DFT results

formula  space group  system  functional  remark  result  measured
Cr1 Nb1 O5  P2_1/c, monoclinic  -  r2SCAN+U+rVV10  the magnetic order is undecided  largest atomic moment 0.82 μB; magnetisation 0.13 T; lead of parallel spins over the best other order 0.0 meV per magnetic atom  -
rhenium sulfide selenide  F-43m, cubic  -  r2SCAN+rVV10  -  magnetic moment 0.0 μB/atom  -
Mn2 Mo1 O6  P-1, triclinic  -  r2SCAN+U  -  density 5.11 g/cm³; energy above competing phases 23 meV/atom  -
sodium nitrate  P4_332, cubic  -  r²SCAN  -  volume 24 Å³/atom  NaNO3 (R-3c): volume = 12.48 Å³/atom (293 K, diffraction)
Ga2 Hf1 S6 Zn1  P-3m1, trigonal  -  r2SCAN+rVV10  -  density 4.59 g/cm³; energy above competing phases 58 meV/atom; cohesive energy 4.40 eV/atom  -
TiCo5Bi  P63mc  -  r²SCAN  -  magnetic moment 1.0 μB/atom  -
Ge1 Ni2 O5 Zn1  P2_1/m, monoclinic  -  r2SCAN+U  -  volume 10 Å³/atom  -
B3 N3 Sb2 Te3  P321, trigonal  -  diffusion Monte Carlo on cohesion (with LDA's fixed nodes)  -  cohesive energy by diffusion Monte Carlo 4.88 eV per atom  -
Cr1 F7 Sn1  P2_1/c, monoclinic  -  r2SCAN+U+rVV10  -  formation energy -2.8 eV/atom  -
Pb2 Se3 Sn1 Sr1 Te1  Pmmm, orthorhombic  -  r2SCAN+rVV10  -  volume 30 Å³/atom  -
TiIrP  P63mc  -  HSE  -  calculated band gap 0.1 eV  -
Ge1 Pt2 Ti1  Pmm2, orthorhombic  -  r²SCAN  -  density 12.54 g/cm³; energy above competing phases 96 meV/atom; cohesive energy 5.76 eV/atom; states at Fermi level 0.42 per eV per atom  -
Al3 Be2 Co2 Rh4  I4/mmm, tetragonal  -  r²SCAN  -  volume 12 Å³/atom  -
As1 Ra1 Rb1  F-43m, cubic  -  r²SCAN  -  shear modulus 9 GPa; Young's modulus 25 GPa  -
Ga3AlN4  Pmn21  -  HSE  -  calculated band gap 3.8 eV  Al0.25Ga0.75N (alloy): optical gap = 4.2 eV (film, nanostructure, 10 K, approximate absorption edge, waveguide layer in GaN quantum dot heterostructure, photoluminescence excitation)
Hf1 Mn1 Ni1 Si2 Ti1  P2_1/m, monoclinic  -  PBEsol+DMFT at 600 K with a fixed double counting, paramagnetic  -  paramagnet's gap by DMFT 0.0 eV; mass enhancement by DMFT 2.60; electronic heat capacity coefficient γ by DMFT, per formula unit 33.2 mJ/(mol K²); instantaneous local moment by DMFT 2.49 μB; lasting local moment by DMFT 1.60 μB  -
B1 O6 Pd1 Ta1  P2_1/c, monoclinic  -  r²SCAN  -  density 6.91 g/cm³; energy above competing phases 90 meV/atom; cohesive energy 5.93 eV/atom  -
manganese diphosphide  Pnnm, orthorhombic  double counting: fixed, bands: r2scan, kelvin: 600  r2SCAN+DMFT at 600 K with a fixed double counting  -  magnetic ions' share of the states at the poorer edge of the gap by DMFT, taken as 0 if there is no gap or a wide band sets it 0.00 %  -
Li1 Mn3 Na1 P3 Rb1  P4mm, tetragonal  -  derived from the RPA on the spins' coupling (on r2SCAN+U's orbitals)  -  lead of the best antiparallel order over parallel spins by the RPA 438 meV per magnetic atom  -
(101)-oriented As1 Ba2 surface  I4/mmm, tetragonal  -  r2SCAN+rVV10  -  work function 2.2 eV  -
ZrSnGe2  P21/c  -  r²SCAN  -  magnetic moment 0.0 μB/atom  -
B3 Ti7  P2_1/m, monoclinic  -  r²SCAN  -  formation energy -0.5 eV/atom  -
B2 Ir1 Sc1  Pnma, orthorhombic  no spin  r²SCAN  -  volume 11 Å³/atom  -
As1 Mg3 P2 Y1  Pnma, orthorhombic  -  r2SCAN+rVV10  -  formation energy -1.0 eV/atom  -
Zr4CrCo3As4  Pm  double counting: fixed, bands: pbesol, kelvin: 600  PBEsol+DMFT at 600 K with a fixed double counting  -  magnetic ions' share of the states at the poorer edge of the gap by DMFT, taken as 0 if there is no gap or a wide band sets it 0.00 %  -
CrTh2N3  Immm  j: 0.5, double counting: following, bands: r2scan, kelvin: 600  r2SCAN+DMFT at 600 K with J = 0.5 eV, paramagnetic  -  paramagnet's gap by DMFT 0.0 eV; paramagnet's largest lasting local moment along one axis by DMFT 1.24 μB; largest instantaneous local moment along one axis by DMFT 2.14 μB  -
Au2 Co2 O5  P-1, triclinic  -  r2SCAN+U  -  density 8.28 g/cm³; energy above competing phases 155 meV/atom  -
S7 Ti1 V2  P-1, triclinic  -  HSE06+D3  -  calculated least direct gap 0.67 eV; density 3.61 g/cm³  -
Ge4 Mn6 Sc3 Si2 Ti3  P-62m, hexagonal  -  r²SCAN  -  magnetic moment 0.8 μB/atom  -
ZrTaNb4Mn9Sn5  I-4  -  r²SCAN  -  bulk modulus 113 GPa  -
C1 Mn3 Pd1  Pm-3m, cubic  -  r²SCAN  -  volume 13 Å³/atom  -
ordered Sr0.5Ca0.5AuAs  P-3m1, trigonal  -  r2SCAN+rVV10  -  shear modulus 37 GPa; Young's modulus 94 GPa  -